Calculated properties

In experiments on Fe2MnSi (Fm-3m), the ordered moment is 2.3 μB (L2_1 full Heusler, for Mn, neutron diffraction).
Task: estimate the HSE06 result for Fe2MnSi (Fm-3m, no. 225).
Answer: spin magnetic moment μ_S on the iron atom 2.64 μ_B and spin magnetic moment μ_S on the manganese atom 3.78 μ_B

In experiments on GdPd (Cmcm), the formation enthalpy is -165 kJ/mol (298 K, high temperature calorimetry).
Q: What does r2SCAN+D4 give for GdPd (Cmcm, no. 63)?
A: The formation energy per atom is -0.8 eV per atom.

In experiments on O4VY (I41/amd), a = 7.119, c = 6.29 Å (single crystal, 300 K).
Q: What does BEEF-vdW give for O4VY (I41/amd, no. 141)?
A: The a-axis length is 7.214 angstrom and the lattice parameter c is 6.345 angstrom.

Task: estimate the B3LYP result for CdI2-type Cl2Ti (remark: it relaxed far from the starting structure).
Answer: volume per atom 42 Å^3/atom

Q: What does r2SCAN+D4 give for L12 NbRh3?
A: The formation energy per atom is -0.6 eV per atom.

Task: estimate the B3LYP result for K3NaSe8Sn3 (P4/nbm, no. 125).
Answer: calculated min. direct gap 2.65 eV

Q: What does HSE06 give for antifluorite Na2O?
A: The calculated min. direct gap is 3.42 eV.

As measured, Fe2O3 (R-3c) has a volume of 10.06 Å³/atom (diffraction).
Q: What does BEEF-vdW give for α-Fe2O3 (R-3c)?
A: The volume per atom is 10 Å^3/atom.